Formula	Symmetry	System	Theory	V/N [Å3/atom]	experiment
monoclinic NbS$_{5}$Se$_{3}$Sn$_{3}$	Cm	-	PET-MAD-S 1.6 (machine-learned potential)	25.0	-
rhombohedral GePt$_{4}$Te$_{5}$	R$\bar{3}$m	(11$\bar{2}$0) biaxial strain, ε = +1.2%	DFT (PBEsol)	21.8	-
Ti	Fm-3m	-	MS2	17.1	Ti (P63/mmc): volume = 17.64 Å³/atom (diffraction)
RhCo3Ag3Cu	P-4m2	-	SevenNet-l3i5 (machine-learned potential)	14.2	-
Fe4Pd4Co5	I4/m	-	PET-OMat-S (machine-learned potential)	12.7	-
KSe3	C2	-	MACE-MPA-0+D3(BJ) (machine-learned potential)	30.1	-
C16H8F6O6S2	P-1	at 1 GPa	rVV10	10.5	C16H8F6O6S2 (P-1) at ambient pressure: volume = 11.34 Å³/atom (100 K, diffraction)
monoclinic BiLuO$_{6}$Sr$_{2}$	C2/m	(010) biaxial strain, ε = -1.6%	DFT (PBEsol)	14.2	-